Computed values

Calculations on wittichenite (BiCu3S3) with AM05 yield an atomic volume of 18.3 Å3/atom. In the lab, BiCu3S3 (P212121) shows a volume of 19.26 Å³/atom (diffraction). With PET-MAD (a learned potential that was trained on r²SCAN), at its own relaxed structure and not DFT's, we obtain for tetragonal LaC2 [I4/mmm] an atomic volume of 17.2 Å3/atom. In the lab, it shows a volume of 16.95 Å³/atom (diffraction). Calculations on RuGa2 [No. 70] with MACE-MPA-0 (a learned potential that was trained on PBE), at its own relaxed structure and not DFT's yield an atomic volume of 14.4 Å3/atom. Calculations on FeSiO3 [Pbca] with r²SCANh yield an atomic volume of 10.9 Å3/atom. Experimentally, it has a volume of 10.94 Å³/atom (297 K, diffraction). Calculations on GdRu2 [P63/mmc] with PBEsol yield an atomic volume of 17.3 Å3/atom. Calculations on rock-salt HfN [Fm-3m] with SCAN yield an atomic volume of 11.4 Å3/atom. In the lab, HfN (Fm-3m) shows a volume of 11.53 Å³/atom (diffraction). With r²SCAN+rVV10, we obtain for Pb4(BO3)2(SO4) [No. 14] an atomic volume of 14.3 Å3/atom. In the lab, it shows a volume of 14.55 Å³/atom (294 K, diffraction). With revPBE+D3, we obtain for HoVO4 [No. 141] an atomic volume of 13.2 Å3/atom. As measured, it has a volume of 13.30 Å³/atom (diffraction). With vdW-DF3-opt2, we obtain for Pb2VO2(SeO3)2Cl [No. 4] an atomic volume of 15.6 Å3/atom. In the lab, Pb2VO2(SeO3)2Cl (P21) shows a volume of 15.75 Å³/atom (293 K, diffraction). With revPBE+D3, we obtain for YVO4 [No. 141] an atomic volume of 13.4 Å3/atom. When YVO4 (I41/amd) is measured, the volume is 13.28 Å³/atom (diffraction). Calculations on dolomite CaMg(CO3)2 [No. 148] with PBEsol, at 300 K with vibrations, on the crystal relaxed again in that yield an atomic volume of 10.8 Å3/atom. In experiments on it, the volume is 10.67 Å³/atom (297 K, diffraction). Calculations on ThOSe [No. 129] with SCAN yield an atomic volume of 19.1 Å3/atom. When it is measured, the volume is 19.10 Å³/atom (diffraction). With r²SCAN+U+rVV10, we obtain for BiCu3O2(SeO3)2Cl [No. 59] an atomic volume of 14.6 Å3/atom. As measured, BiCu3O2(SeO3)2Cl (Pmmn) has a volume of 14.73 Å³/atom (diffraction). Calculations on Li2Pt3B [No. 212] with r²SCAN+rVV10 yield an atomic volume of 12.9 Å3/atom. As measured, it has a volume of 12.84 Å³/atom (diffraction). With PBE0, we obtain for TiAu2 [No. 139] an atomic volume of 16.9 Å3/atom. Experiment gives it a volume of 16.74 Å³/atom (diffraction). With revTPSS, we obtain for vaesite (NiS2) an atomic volume of 14.7 Å3/atom. When it is measured, the volume is 15.33 Å³/atom (diffraction).